Formula	Space group	Case	Theory	Remark	Result	experiment
double perovskite Sr2CoReO6	-	-	PBE	not the ground state	enthalpy of formation -2.06 eV atom⁻¹	-
Ni5In4Sn	Cm	-	PBEsol	-	electronic DOS in a window of about ±0.2 eV centered on the Fermi energy 0.660 states/eV per atom	-
Mo7CrN8	Pmm2	-	LDA	doubtful: it includes the strain energy of another functional's geometry	enthalpy of formation -0.85 eV atom⁻¹	-
cubic gallium mononitride	-	-	HSE06@PBE	-	calculated band gap Eg 2.75 eV	band gap = 3.3 eV (zincblende, low temperature)
Sc3LaN	Pm-3m	-	WC	without LO-TO splitting	highest-frequency Γ mode without LO–TO splitting 297 1/cm	-
ordered Si0.5Ge0.5	P-3m1	-	PET-OMat-S (machine-learned potential)	-	volume per atom 22.0 A^3/atom	-
sodium fluoride	Pm-3m	-	LDA	-	volume per atom 10.4 A^3/atom	NaF (Fm-3m): volume = 12.49 Å³/atom (341 K, diffraction)
CuAgTa2O6	R32	-	MACE-MPA-0 (machine-learned potential)	-	enthalpy of formation -2.13 eV atom⁻¹	-
YMgAl	P-62m	-	PBEsol	-	volume per atom 22.8 A^3/atom	-
ZrSiO4	F-43m	-	PBEsol	-	enthalpy of formation -3.03 eV atom⁻¹	ZrSiO4 (zircon, I41/amd): formation enthalpy = -2034.2 kJ/mol (298 K)
AuNiPdSn	P3m1	-	r2SCAN	-	electronic DOS in a window of about ±0.2 eV centered on the Fermi energy 0.465 states/eV per atom; ⟨vF⟩ 5.191 10⁵ m/s	-
ScVAs3I3	Pm	-	PBE+D3(BJ)	-	d_min(V–first shell) 2.589 Å; distance from V to its farthest first-shell neighbor 2.944 Å	-
rhodochrosite (manganous carbonate)	-	uniaxially strained by -0.5% along [11-20]	PET-OMat-S (machine-learned potential)	-	volume per atom 10.8 A^3/atom	unstrained MnCO3 (R-3c): volume = 10.29 Å³/atom (295 K, diffraction)
W3MoS8	P-6m2	-0.75% biaxial strain in the (0001) plane	PBE+D3(BJ)	-	a 3.129 Å; c lattice constant 24.32 Å; crystallographic density Dx 7.278 g/cm^3; average nearest-neighbor distance ⟨dNN⟩ 2.401 Å; d_min(S–first shell) 2.395 Å; distance from S to its farthest first-shell neighbor 2.403 Å	-
Sc2SeTe2	-	atomically thin sheet	PBEsol	-	electron affinity χ 5.05 eV	-
K2CdMnF6	P4/mmm	-	PBE+U	-	net spin moment 0.00 μB/atom	-